When In2O3 (R-3c) is measured, the optical gap is 3.08 eV (rhombohedral (corundum-type), from the matched diffraction card and hexagonal indexing, powder, UV-visible absorption). LDA predicts that corundum-type In2O3 (R-3c) has a theoretical band gap Eg of 0.82 eV.
Measurements on MnBi2Te4 (R-3m) find a band gap of 0.06 eV (film, 2 layers, 7 eV laser ARPES). TPSS gives a freestanding sheet of MnBi2Te4 (R-3m) (1 layer) a theoretical band gap Eg of 0.77 eV.